Computed values

Compound	Space group	Case	Theory	Remark	Result	experiment
hexagonal NbWS$_{2}$Se$_{2}$	P$\bar{6}$m2	-	DFT (LDA)	-	density of electronic states g(E) within roughly 0.2 eV on either side of the Fermi level 0.484 states/eV per atom	-
triclinic Tl$_{4}$MnO$_{4}$	P$\bar{1}$	-	PBE+U	-	cell volume per atom 20.3 Å³ per atom	-
MgCr6Al2GaAs3	P-6m2	-1% biaxial strain in the (0001) plane	DFT (PBE)	-	density of electronic states g(E) within roughly 0.4 eV on either side of the Fermi level 0.694 states/eV per atom; energy relative to the unstrained structure 3.366 meV/atom; mean biaxial stress (tension positive) -3.786 GPa	-
orthorhombic lead palladium oxide	Imma	+0.75% uniaxial strain along [001]	DFT (PBE)	-	energy relative to the unstrained structure 0.075 meV/atom; uniaxial normal stress (compression negative) 0.289 GPa	-
In4S3Se3	P2/m	-	r²SCAN+D3(BJ)	-	cell volume per atom 24.3 Å³ per atom	-
Mn2PF	Pm	-	hybrid DFT (HSE06)	-	calculated electronic band gap 0.00 eV	-
tetragonal ordered Mg$_{0.5}$Cd$_{0.25}$Zn$_{0.25}$O	P4/mmm	at 3 GPa	DFT (PBEsol)	-	calculated electronic band gap 0.19 eV	-
orthorhombic ordered BaZr$_{0.5}$Ti$_{0.5}$O$_{3}$	Pmm2	at 9 GPa	hybrid DFT (HSE06)	-	calculated electronic band gap 3.78 eV	BaZr0.5Ti0.5O3 (alloy, Pm-3m) at ambient pressure: band gap 3.3 eV (diffuse reflectance)
In2GaAlO6	R3	-	DFT (PBE)	-	cell volume per atom 11.3 Å³ per atom	-
orthorhombic TaGaB$_{4}$	Pmmm	-	DFT (PBE)	-	ΔE$_{f}$ 0.00 eV atom⁻¹	-
orthorhombic Ga$_{2}$BP$_{3}$	Imm2	+1.5% biaxial strain in the (001) plane	RPBE	-	average electron effective mass 0.34 m_e	-
monoclinic ordered Ta$_{0.25}$Nb$_{0.75}$N	C2/m	-	DFT (r2SCAN)	-	density of electronic states g(E) within roughly 0.2 eV on either side of the Fermi level 0.363 states/eV per atom	-
orthorhombic Nb$_{2}$CN	Imm2	+3% biaxial strain in the (010) plane	DFT (LDA)	-	density of electronic states g(E) within roughly 0.2 eV on either side of the Fermi level 0.553 states/eV per atom; ⟨v$_{F}$⟩ 3.251 10⁵ m/s	-
rhombohedral ordered Cd$_{0.6}$Zn$_{0.4}$S	R3m	+2% uniaxial strain along [11-20]	Stillinger-Weber (force field)	-	cell volume per atom 22.8 Å³ per atom	-
orthorhombic NbVN$_{2}$	Pmm2	+2.25% biaxial strain in the (001) plane	DFT (r2SCAN)	-	density of electronic states g(E) within roughly 0.2 eV on either side of the Fermi level 0.094 states/eV per atom; energy relative to the unstrained structure 21.93 meV/atom; mean biaxial stress (tension positive) 15.59 GPa	-
orthorhombic In$_{6}$P$_{5}$As	Pmm2	-	DFT (LDA)	-	average electron effective mass 0.03 m_e	-
rutile tin(IV) oxide	-	+3.38% shear strain between [100] and [001]	rigid-ion Morse (force field)	-	energy relative to the unstrained structure 5.353 meV/atom; τ$_{shear}$ 4.239 GPa	-
SnSSe	-	two-dimensional crystal, +1.5% biaxial strain in its plane	PBE+D3	doubtful	directionally averaged hole effective mass (harmonic mean) 0.571 m_e	-
hexagonal Mg$_{3}$Se$_{2}$Te	P6$_{3}$mc	-	DFT (PBE)	-	calculated E$_{g}$ (direct) 1.635 eV	-
fcc copper	-	+2% biaxial strain in the (001) plane	PET-OMAD-S (machine-learned potential)	-	energy relative to the unstrained structure 2.910 meV/atom; mean biaxial stress (tension positive) 1.826 GPa	-
Fe4Mn3SnO12	C2/m	-	DFT (r2SCAN)	-	maximum atom-resolved spin moment 4.040 μB	-
orthorhombic ordered In$_{0.75}$Al$_{0.25}$N	Pmm2	-	PET-OMAD-S+D3(BJ) (machine-learned potential)	-	cell volume per atom 13.8 Å³ per atom	-
cubic lead(II) titanate	Pm$\bar{3}$m	-	WC	-	cell volume per atom 12.1 Å³ per atom	PbTiO3 (P4mm): volume 12.63 Å³/atom (diffraction)
BaEuRu4Al6	P6/mmm	-	DFT (PBEsol)	-	cell volume per atom 18.1 Å³ per atom	-